Crystal  Space group  System  Method  Remark  Result  lab value
Ba2BiDyO6  Fm-3m, No. 225  -  PET-OMat-S (machine-learned potential)  -  volume 16.5 Å³ per atom  volume 15.81 Å³/atom (diffraction)
Mn3Si2  R-3m, No. 166  -  DFT-PBEsol  without LO-TO splitting  highest zone-center phonon frequency 472 cm⁻¹  -
As3CuSn2  Cc, No. 9  -  SOGGA11  -  computed band gap 0.00 eV  -
Cd4MgS3Te2  R3m, No. 160  -  DFT-HSE06  -  computed band gap 1.01 eV  -
C2GaMo3  P6_3/mmc, No. 194  cell parameters taken from Cr3GaC2  PET-OMat-S (machine-learned potential)  -  shear modulus (Hill average) 150.0 GPa; Young's modulus (Hill average) 410.7 GPa; elastic constant C11 650.3 GPa; elastic constant C12 437.1 GPa; elastic constant C13 471.1 GPa; elastic constant C33 652.4 GPa  -
ordered Si0.5Ge0.4Sn0.1  Imm2, No. 44  pressurized to 2 GPa  PET-OMat-S (machine-learned potential)  -  volume 22.4 Å³ per atom  -
Cl5HSi2  P2_1/c, No. 14  -  vdW-DF2  -  volume 26.0 Å³ per atom  -
AlCo3U2  P6_3/mmc, No. 194  -  OFR2  -  density of states within about 0.4 eV of the Fermi level 1.486 states/eV per atom  -
BaGe2Rh3  P6/mmm, No. 191  -  DFT-PBEsol  without LO-TO splitting  highest zone-center phonon frequency 264 cm⁻¹  -
CuIn3Zr4  P4/mmm, No. 123  cell parameters taken from Zr4AuIn3  SevenNet-0 (machine-learned potential)  -  elastic constant C44 36.99 GPa; Poisson's ratio (Hill average) 0.395; longitudinal speed of sound in a polycrystal 4.032 km/s; transverse speed of sound in a polycrystal 1.681 km/s; elastic Debye temperature 202.0 K  -
S4Se4TiZr3  P3m1, No. 156  -  vdW-DF-cx  doubtful: the gap is so narrow that the bands may be inverted  mean electron effective mass 0.54 electron masses  -
NbO7ScY2  Cmcm, No. 63  -  DFT-PBEsol  -  volume 12.4 Å³ per atom  -
Ni3Si  Pm-3m, No. 221  -  DFT (LDA)  -  density of states within about 0.2 eV of the Fermi level 0.520 states/eV per atom; mean Fermi velocity 1.549 10⁵ m/s  -
δ-NTa  -  -  DFT-r2SCAN  -  density of states within about 0.2 eV of the Fermi level 0.399 states/eV per atom; mean Fermi velocity 10.17 10⁵ m/s  -
AgGaS2  P-4m2, No. 115  cell parameters taken from AgGaSe2  DFT-r2SCAN  -  computed smallest direct gap 0.658 eV  unstrained AgGaS2 (chalcopyrite, I-42d): band gap 2.55 eV
Al3CoHf3PdPt  P-6, No. 174  -  PET-OMat-S (machine-learned potential)  -  formation energy -0.79 eV per atom  -